| Crystal | Symmetry | Theory | Remark | Enthalpy of formation [eV per atom] | measured |
|---|---|---|---|---|---|
| Sn₂Cu | Fm3̄m | r²SCAN+rVV10 | - | 0.07 | - |
| AlNiTa₄ | I422 | r²SCAN+rVV10 | - | -0.19 | - |
| LaC | I4̄3m | HSE06 | doubtful: it includes the strain energy of another functional's geometry | 0.70 | - |
| V₂C | P3̄1m | HSE06 | doubtful: it includes the strain energy of another functional's geometry | -0.64 | V2C (phase not stated): formation enthalpy -35.4 kcal/mol (298 K) |
| AgCuBeGeSe₄ | I4̄ | r²SCAN | - | -0.38 | - |
| ZnGa2Se4 | P-42m | PBEsol | - | -0.61 | - |
| FeCr₂ | Cmcm | MACE-MPA-0 (machine-learned potential) | - | 0.13 | - |
| PbV2O6 | C222 | N12 | - | -2.04 | PbV2O6 (Pnma): formation enthalpy -1842 kJ/mol (room-temperature solution calorimetry) |